ordered W0.5Mo0.5PSb (space group Cm, #8), biaxially strained by +2.4% in the (001) plane / r2SCAN / volume 19 Å³/atom
CaAs (space group P-62m, #189) / PBEsol / volume 26 Å³/atom; vs experimental value: volume 26.39 Å³/atom (diffraction)
NiGeO3 (space group R32, #155) / r2SCAN / volume 9 Å³/atom
HfMnCoSn (space group F-43m, #216) / LDA / volume 14 Å³/atom